Simulation summary

According to Boltzmann equation in r2SCAN, CuMnGaS₃ (space group Cm, no. 8) has a wave-like tunneling fraction of the lattice thermal conductivity at 300 K from the Boltzmann transport equation with r2SCAN of 1.59 % and a mean relative phonon linewidth at 300 K (r2SCAN) of 2.5 %.
According to Boltzmann equation in r2SCAN, monocalcium aluminate-II has a wave-like tunneling fraction of the lattice thermal conductivity at 300 K from the Boltzmann transport equation with r2SCAN of 31.19 % and an average phonon broadening relative to mode frequency at 300 K from the BTE with the r2SCAN functional of 2.11 %.
At the Boltzmann equation in r2SCAN+rVV10 level, EuCd₂I₆ (space group R3̄m, no. 166) shows a wave-like tunneling fraction of the lattice thermal conductivity at 300 K from the Boltzmann transport equation with r2SCAN of 11.50 % and an average phonon broadening relative to mode frequency at 300 K from the BTE with the r2SCAN functional of 6.38 %.
At the Boltzmann equation in r2SCAN level, HgBeTe₂ (space group I4̄2d, no. 122) shows a wave-like tunneling fraction of the lattice thermal conductivity at 300 K from the Boltzmann transport equation with r2SCAN of 5.32 %, a lattice thermal conductivity anisotropy ratio κ_max/κ_min at 300 K (BTE, r2SCAN) of 1.17, a lowest directional κL at 300 K (r2SCAN, phonon BTE) of 1.47 W/mK, an average phonon broadening relative to mode frequency at 300 K from the BTE with the r2SCAN functional of 2.49 % and a lattice thermal conductivity (κxx + κyy + κzz)/3 at 300 K in r2SCAN of 1.6 W/mK.
At the Boltzmann equation in r2SCAN level, Mg₂Ge₃O₈ (space group C2/m, no. 12) shows a wave-like tunneling fraction of the lattice thermal conductivity at 300 K from the Boltzmann transport equation with r2SCAN of 3.00 %, a lattice thermal conductivity anisotropy ratio κ_max/κ_min at 300 K (BTE, r2SCAN) of 1.73, a lowest directional κL at 300 K (r2SCAN, phonon BTE) of 14.25 W/mK, an average phonon broadening relative to mode frequency at 300 K from the BTE with the r2SCAN functional of 1.40 % and a lattice thermal conductivity (κxx + κyy + κzz)/3 at 300 K in r2SCAN of 19.14 W/mK.
According to Boltzmann equation in r2SCAN, Ag₂BeSiS₄ (space group I4̄, no. 82) has a wave-like tunneling fraction of the lattice thermal conductivity at 300 K from the Boltzmann transport equation with r2SCAN of 13.74 %, a κL,max/κL,min (r2SCAN, 300 K) of 1.24, a lattice thermal conductivity along the least conductive direction at 300 K (r2SCAN) of 1.21 W/mK, a mean relative phonon linewidth at 300 K (r2SCAN) of 3.7 % and a κl,avg (300 K, phonon BTE, r2SCAN) of 1.40 W/mK.
According to Boltzmann equation in r2SCAN, Y₂GaP (space group Cmcm, no. 63) has a wave-like tunneling fraction of the lattice thermal conductivity at 300 K from the Boltzmann transport equation with r2SCAN of 1.31 % and a mean relative phonon linewidth at 300 K (r2SCAN) of 0.7 %.
According to Boltzmann equation in r2SCAN, HfPS (space group Immm, no. 71) has a wave-like tunneling fraction of the lattice thermal conductivity at 300 K from the Boltzmann transport equation with r2SCAN of 0.61 % and an average phonon broadening relative to mode frequency at 300 K from the BTE with the r2SCAN functional of 0.60 %.
At the Boltzmann equation in r2SCAN level, TaVO₄ (space group I4₁md, no. 109) shows a wave-like tunneling fraction of the lattice thermal conductivity at 300 K from the Boltzmann transport equation with r2SCAN of 4.95 % and a mean relative phonon linewidth at 300 K (r2SCAN) of 1.8 %.
At the Boltzmann equation in r2SCAN+rVV10 level, cadmium tin phosphide chalcopyrite shows a wave-like tunneling fraction of the lattice thermal conductivity at 300 K from the Boltzmann transport equation with r2SCAN of 0.60 %, a lattice thermal conductivity anisotropy ratio κ_max/κ_min at 300 K (BTE, r2SCAN) of 1.01, a lowest directional κL at 300 K (r2SCAN, phonon BTE) of 16.82 W/mK, an average phonon broadening relative to mode frequency at 300 K from the BTE with the r2SCAN functional of 0.48 % and a κl,avg (300 K, phonon BTE, r2SCAN) of 16.87 W/mK. Measurements on it find a thermal conductivity of 14 W/(m K) (chalcopyrite, 300 K).
According to Boltzmann equation in r2SCAN+rVV10, orthorhombic silicon diselenide (space group Ibam, no. 72) has a wave-like tunneling fraction of the lattice thermal conductivity at 300 K from the Boltzmann transport equation with r2SCAN of 2.52 %, a lattice thermal conductivity anisotropy ratio κ_max/κ_min at 300 K (BTE, r2SCAN) of 21.00, a lowest directional κL at 300 K (r2SCAN, phonon BTE) of 0.70 W/mK, an average phonon broadening relative to mode frequency at 300 K from the BTE with the r2SCAN functional of 1.77 % and a r²SCAN+rVV10 κl,avg at T = 300 K of 5.41 W/mK.
According to Boltzmann equation in r2SCAN+rVV10, Al4GeSb2Te (space group I-42m) has a wave-like tunneling fraction of the lattice thermal conductivity at 300 K from the Boltzmann transport equation with r2SCAN of 0.33 %, a lattice thermal conductivity anisotropy ratio κ_max/κ_min at 300 K (BTE, r2SCAN) of 1.06, a lowest directional κL at 300 K (r2SCAN, phonon BTE) of 27.08 W/mK, an average phonon broadening relative to mode frequency at 300 K from the BTE with the r2SCAN functional of 0.49 % and a r²SCAN+rVV10 κl,avg at T = 300 K of 28.24 W/mK.
At the Boltzmann equation in r2SCAN level, wurtzite-derived Mg₂SbN₃ (space group Cmc2₁, no. 36) shows a wave-like tunneling fraction of the lattice thermal conductivity at 300 K from the Boltzmann transport equation with r2SCAN of 0.36 %, a lattice thermal conductivity anisotropy ratio κ_max/κ_min at 300 K (BTE, r2SCAN) of 1.25, a lowest directional κL at 300 K (r2SCAN, phonon BTE) of 38.33 W/mK, an average phonon broadening relative to mode frequency at 300 K from the BTE with the r2SCAN functional of 0.48 % and a lattice thermal conductivity (κxx + κyy + κzz)/3 at 300 K in r2SCAN of 41.7 W/mK.
According to Boltzmann equation in r2SCAN+rVV10, chalcopyrite MgSiAs2 (space group I-42d) has a wave-like tunneling fraction of the lattice thermal conductivity at 300 K from the Boltzmann transport equation with r2SCAN of 0.67 %, a lattice thermal conductivity anisotropy ratio κ_max/κ_min at 300 K (BTE, r2SCAN) of 1.01, a lowest directional κL at 300 K (r2SCAN, phonon BTE) of 19.63 W/mK, an average phonon broadening relative to mode frequency at 300 K from the BTE with the r2SCAN functional of 0.54 % and a r²SCAN+rVV10 κl,avg at T = 300 K of 19.7 W/mK.
At the Boltzmann equation in r2SCAN level, InAlN2 (space group Pna21) shows a wave-like tunneling fraction of the lattice thermal conductivity at 300 K from the Boltzmann transport equation with r2SCAN of 0.00 %, a lattice thermal conductivity anisotropy ratio κ_max/κ_min at 300 K (BTE, r2SCAN) of 1.08, a lowest directional κL at 300 K (r2SCAN, phonon BTE) of 49.84 W/mK, a mean relative phonon linewidth at 300 K (r2SCAN) of 0.4 % and a κl,avg (300 K, phonon BTE, r2SCAN) of 52.14 W/mK.
At the Boltzmann equation in r2SCAN+rVV10 level, MgZn₂Se₃ (space group Imm2, no. 44) shows a wave-like tunneling fraction of the lattice thermal conductivity at 300 K from the Boltzmann transport equation with r2SCAN of 0.80 %, a lattice thermal conductivity anisotropy ratio κ_max/κ_min at 300 K (BTE, r2SCAN) of 1.16, a lattice thermal conductivity along the least conductive direction at 300 K (dispersion-corrected r2SCAN) of 12.81 W/mK, an average phonon broadening relative to mode frequency at 300 K from the BTE with the r2SCAN functional of 0.90 % and a κl,avg (300 K, phonon BTE, r2SCAN) of 13.51 W/mK. Experiment gives MgZn2Se3 (alloy, P63mc) a thermal conductivity of 2.287 W/(m K) (295 K, photopyroelectric calorimetry).
According to Boltzmann equation in r2SCAN, SrAu2O4 (space group I41/a) has a wave-like tunneling fraction of the lattice thermal conductivity at 300 K from the Boltzmann transport equation with r2SCAN of 1.43 %, a lattice thermal conductivity anisotropy ratio κ_max/κ_min at 300 K (BTE, r2SCAN) of 1.23, a lowest directional κL at 300 K (r2SCAN, phonon BTE) of 13.68 W/mK, an average phonon broadening relative to mode frequency at 300 K from the BTE with the r2SCAN functional of 0.93 % and a lattice thermal conductivity (κxx + κyy + κzz)/3 at 300 K in r2SCAN of 14.73 W/mK.
According to Boltzmann equation in r2SCAN, La₂AgP₂O (space group C2/m, no. 12) has a wave-like tunneling fraction of the lattice thermal conductivity at 300 K from the Boltzmann transport equation with r2SCAN of 5.73 %, a lattice thermal conductivity anisotropy ratio κ_max/κ_min at 300 K (BTE, r2SCAN) of 2.77, a lowest directional κL at 300 K (r2SCAN, phonon BTE) of 1.63 W/mK, an average phonon broadening relative to mode frequency at 300 K from the BTE with the r2SCAN functional of 2.12 % and a lattice thermal conductivity (κxx + κyy + κzz)/3 at 300 K in r2SCAN of 2.84 W/mK.
At the Boltzmann equation in r2SCAN level, ordered Mg₀.₅Zn₀.₅S (space group P4̄m2, no. 115) shows a wave-like tunneling fraction of the lattice thermal conductivity at 300 K from the Boltzmann transport equation with r2SCAN of 0.51 %, a lattice thermal conductivity anisotropy ratio κ_max/κ_min at 300 K (BTE, r2SCAN) of 1.26, a lowest directional κL at 300 K (r2SCAN, phonon BTE) of 15.10 W/mK, an average phonon broadening relative to mode frequency at 300 K from the BTE with the r2SCAN functional of 0.96 % and a κl,avg (300 K, phonon BTE, r2SCAN) of 17.67 W/mK.
According to Boltzmann equation in r2SCAN, Sr₂AlH₇ (space group C2/c, no. 15) has a wave-like tunneling fraction of the lattice thermal conductivity at 300 K from the Boltzmann transport equation with r2SCAN of 9.50 %, a κL,max/κL,min (r2SCAN, 300 K) of 1.39, a lattice thermal conductivity along the least conductive direction at 300 K (r2SCAN) of 2.78 W/mK, a mean relative phonon linewidth at 300 K (r2SCAN) of 3.0 % and a κl,avg (300 K, phonon BTE, r2SCAN) of 3.22 W/mK.
At the Boltzmann equation in r2SCAN+rVV10 level, Nb2S9 (space group P-1) shows a wave-like tunneling fraction of the lattice thermal conductivity at 300 K from the Boltzmann transport equation with r2SCAN of 6.41 %, a lattice thermal conductivity anisotropy ratio κ_max/κ_min at 300 K (BTE, r2SCAN) of 7.47, a lowest directional κL at 300 K (r2SCAN, phonon BTE) of 0.78 W/mK, an average phonon broadening relative to mode frequency at 300 K from the BTE with the r2SCAN functional of 1.49 % and a κl,avg (300 K, phonon BTE, r2SCAN) of 2.61 W/mK.
At the Boltzmann equation in r2SCAN level, stannite CuZn₂InS₄ shows a wave-like tunneling fraction of the lattice thermal conductivity at 300 K from the Boltzmann transport equation with r2SCAN of 1.30 %, a lattice thermal conductivity anisotropy ratio κ_max/κ_min at 300 K (BTE, r2SCAN) of 1.01, a lowest directional κL at 300 K (r2SCAN, phonon BTE) of 13.44 W/mK, an average phonon broadening relative to mode frequency at 300 K from the BTE with the r2SCAN functional of 1.55 % and a lattice thermal conductivity (κxx + κyy + κzz)/3 at 300 K in r2SCAN of 13.6 W/mK.
At the Boltzmann equation in r2SCAN+rVV10 level, BaCaSn (space group Pnma, no. 62) shows a wave-like tunneling fraction of the lattice thermal conductivity at 300 K from the Boltzmann transport equation with r2SCAN of 4.22 %, a lattice thermal conductivity anisotropy ratio κ_max/κ_min at 300 K (BTE, r2SCAN) of 1.21, a lowest directional κL at 300 K (r2SCAN, phonon BTE) of 1.63 W/mK, an average phonon broadening relative to mode frequency at 300 K from the BTE with the r2SCAN functional of 1.28 % and a r²SCAN+rVV10 κl,avg at T = 300 K of 1.76 W/mK.
At the Boltzmann equation in r2SCAN level, YMoN3 (space group C2/c) shows a wave-like tunneling fraction of the lattice thermal conductivity at 300 K from the Boltzmann transport equation with r2SCAN of 6.30 %, a lattice thermal conductivity anisotropy ratio κ_max/κ_min at 300 K (BTE, r2SCAN) of 2.05, a lowest directional κL at 300 K (r2SCAN, phonon BTE) of 4.20 W/mK, an average phonon broadening relative to mode frequency at 300 K from the BTE with the r2SCAN functional of 1.85 % and a lattice thermal conductivity (κxx + κyy + κzz)/3 at 300 K in r2SCAN of 6 W/mK.
According to Boltzmann equation in r2SCAN+rVV10, Ga₄SnSb₂Se (space group I4̄2m, no. 121) has a wave-like tunneling fraction of the lattice thermal conductivity at 300 K from the Boltzmann transport equation with r2SCAN of 0.88 %, a lattice thermal conductivity anisotropy ratio κ_max/κ_min at 300 K (BTE, r2SCAN) of 1.21, a lowest directional κL at 300 K (r2SCAN, phonon BTE) of 9.66 W/mK, an average phonon broadening relative to mode frequency at 300 K from the BTE with the r2SCAN functional of 0.77 %, a κl,avg (300 K, phonon BTE, r2SCAN) of 10.99 W/mK and a mean phonon thermal conductivity κph at 300 K and 20 nm grain size calculated using r2SCAN with van der Waals corrections of 2.484 W/mK.
At the Boltzmann equation in r2SCAN+rVV10 level, KGaSb₄ (space group Pnma, no. 62) shows a wave-like tunneling fraction of the lattice thermal conductivity at 300 K from the Boltzmann transport equation with r2SCAN of 5.00 %, a lattice thermal conductivity anisotropy ratio κ_max/κ_min at 300 K (BTE, r2SCAN) of 4.58, a lowest directional κL at 300 K (r2SCAN, phonon BTE) of 0.73 W/mK, an average phonon broadening relative to mode frequency at 300 K from the BTE with the r2SCAN functional of 1.50 % and a κl,avg (300 K, phonon BTE, r2SCAN) of 1.63 W/mK.
According to Boltzmann equation in r2SCAN+rVV10, indium sulfide (In₂S₃) (space group R3̄c, no. 167) has a wave-like tunneling fraction of the lattice thermal conductivity at 300 K from the Boltzmann transport equation with r2SCAN of 5.45 %, a ratio of the largest to the smallest principal lattice thermal conductivity at 300 K in r2SCAN with van der Waals interactions of 1.26, a lattice thermal conductivity along the least conductive direction at 300 K (dispersion-corrected r2SCAN) of 3.81 W/mK, a mean relative phonon linewidth at 300 K (dispersion-corrected r2SCAN) of 2.8 % and a κl,avg (300 K, phonon BTE, r2SCAN) of 4.14 W/mK.
According to Boltzmann equation in r2SCAN, AlSiCN (space group P3m1, no. 156) has a wave-like tunneling fraction of the lattice thermal conductivity at 300 K from the Boltzmann transport equation with r2SCAN of 0.02 %, a lattice thermal conductivity anisotropy ratio κ_max/κ_min at 300 K (BTE, r2SCAN) of 1.44, a lowest directional κL at 300 K (r2SCAN, phonon BTE) of 231.93 W/mK, an average phonon broadening relative to mode frequency at 300 K from the BTE with the r2SCAN functional of 0.18 % and a lattice thermal conductivity (κxx + κyy + κzz)/3 at 300 K in r2SCAN of 300.21 W/mK.
According to Boltzmann equation in r2SCAN, Cs₄FeGa₃S₈ (space group P1, no. 1) has a wave-like tunneling fraction of the lattice thermal conductivity at 300 K from the Boltzmann transport equation with r2SCAN of 10.00 % and an average phonon broadening relative to mode frequency at 300 K from the BTE with the r2SCAN functional of 4.50 %.
At the Boltzmann equation in r2SCAN level, AgIn₅Te₈ (space group P4̄2m, no. 111) shows a wave-like tunneling fraction of the lattice thermal conductivity at 300 K from the Boltzmann transport equation with r2SCAN of 4.21 %, a lattice thermal conductivity anisotropy ratio κ_max/κ_min at 300 K (BTE, r2SCAN) of 1.91, a lowest directional κL at 300 K (r2SCAN, phonon BTE) of 1.20 W/mK, an average phonon broadening relative to mode frequency at 300 K from the BTE with the r2SCAN functional of 1.60 % and a lattice thermal conductivity (κxx + κyy + κzz)/3 at 300 K in r2SCAN of 1.92 W/mK. Measurements on it find a thermal conductivity of 1.08 W/(m K) (polycrystal, 295 K, laser flash).
At the Boltzmann equation in r2SCAN level, CaSc₄Si₃O₁₃ (space group P6₃, no. 173) shows a wave-like tunneling fraction of the lattice thermal conductivity at 300 K from the Boltzmann transport equation with r2SCAN of 23.58 %, a lattice thermal conductivity anisotropy ratio κ_max/κ_min at 300 K (BTE, r2SCAN) of 1.61, a lowest directional κL at 300 K (r2SCAN, phonon BTE) of 3.11 W/mK, an average phonon broadening relative to mode frequency at 300 K from the BTE with the r2SCAN functional of 2.06 % and a lattice thermal conductivity (κxx + κyy + κzz)/3 at 300 K in r2SCAN of 3.74 W/mK.
According to Boltzmann equation in r2SCAN+rVV10, olivine-type magnesium thioaluminate has a wave-like tunneling fraction of the lattice thermal conductivity at 300 K from the Boltzmann transport equation with r2SCAN of 6.83 %, a lattice thermal conductivity anisotropy ratio κ_max/κ_min at 300 K (BTE, r2SCAN) of 2.00, a lowest directional κL at 300 K (r2SCAN, phonon BTE) of 3.97 W/mK, an average phonon broadening relative to mode frequency at 300 K from the BTE with the r2SCAN functional of 1.29 % and a r²SCAN+rVV10 κl,avg at T = 300 K of 5.95 W/mK.